Experimentally, CdTe (P63mc) has a band gap of 1.47 eV (film, UV-Vis absorption). Within DFT-PBE, hexagonal CdTe is found to have a calculated widest gap in the density of states around E$_F$ of 0.786 eV and a calculated gap between the highest occupied and lowest unoccupied levels of 0.786 eV.
In the lab, undoped Si3N4 (amorphous) shows a band gap of 5.0 eV (stoichiometric). Neutral O at an interstitial site in willemite-II Si$_3$N$_4$ (56-site supercell) was studied in optB88-vdW, where its calculated widest gap in the density of states around E$_F$ equals 3.849 eV and its calculated gap between the highest occupied and lowest unoccupied levels equals 3.849 eV.
In experiments on undoped TaNO (P21/c), the band gap is 2.5 eV (approximate value). Within DFT-PBE, a Ge-on-N substitution in baddeleyite-type TaNO (sublattice concentration 1/8) is found to have a calculated widest gap in the density of states around E$_F$ of 0.495 eV and a calculated gap between the highest occupied and lowest unoccupied levels of 0.000 eV.
Ge3Si (P-1) was studied in DFT (LDA), where its calculated widest gap in the density of states around E$_F$ equals 0.297 eV and its calculated gap between the highest occupied and lowest unoccupied levels equals 0.297 eV.
A Mn-on-Li substitution in α-LiSiNO (sublattice concentration 1/8) was studied in DFT-PBEsol, where its calculated widest gap in the density of states around E$_F$ equals 1.402 eV and its calculated gap between the highest occupied and lowest unoccupied levels equals 0.860 eV.
When undoped Cr2S3 (R-3) is measured, the band gap is 0.98 eV (powder, UV-Vis absorption). Within DFT-PBE, a neutral Cr vacancy (site 3 of 3) in Cr2S3 (R-3) (30-atom cell) (remark: doubtful: the moment doesn't fit the electron count, so bands are partly filled on this k-mesh) is found to have a calculated widest gap in the density of states around E$_F$ of 0.293 eV and a calculated gap between the highest occupied and lowest unoccupied levels of 0.000 eV.
A neutral O vacancy (4-fold site) in cubic Hf$_3$GeO$_8$ (P$\bar{4}$3m) (24-site supercell) was studied in r2SCAN+rVV10, where its calculated widest gap in the density of states around E$_F$ equals 3.459 eV and its calculated gap between the highest occupied and lowest unoccupied levels equals 3.459 eV.
A tin-for-bismuth substitution in BiAl3O6 (R3) (1 of 4 replaced) was studied in HSE06@PBE, where its calculated widest gap in the density of states around E$_F$ equals 1.708 eV, its calculated gap between the highest occupied and lowest unoccupied levels equals 1.179 eV, its net spin magnetic moment per cell equals 1 μB and its highest spin moment of any atom equals 0.264 μB.
Within PBE+U+D3, a Li-on-Zn substitution in monoclinic Mg$_2$ZnO$_3$ (C2/c) (sublattice concentration 1/6) is found to have a calculated widest gap in the density of states around E$_F$ of 2.942 eV and a calculated gap between the highest occupied and lowest unoccupied levels of 0.000 eV.
As measured, Al0.5Ga1.5O3 (alloy, monoclinic beta, C2/m) has a band gap of 5.15 eV (film, XPS energy loss onset). Neutral Ga on the Al site in monoclinic Ga$_3$AlO$_6$ (Cm) (40-site supercell) was studied in DFT-r2SCAN, where its calculated widest gap in the density of states around E$_F$ equals 3.352 eV and its calculated gap between the highest occupied and lowest unoccupied levels equals 3.352 eV.
Within HSE06@PBE, a neutral Mg self-interstitial in monoclinic Na$_2$MgSiO$_4$ (Pc) (32-site supercell) is found to have a calculated widest gap in the density of states around E$_F$ of 4.149 eV and a calculated gap between the highest occupied and lowest unoccupied levels of 1.192 eV.
Measurements on LiTaO3 (R3c) find a band gap of 4.7 eV. LiNbO3-type LiTaO$_3$ was studied in r2SCAN+rVV10, where its calculated widest gap in the density of states around E$_F$ equals 4.249 eV and its calculated gap between the highest occupied and lowest unoccupied levels equals 4.249 eV.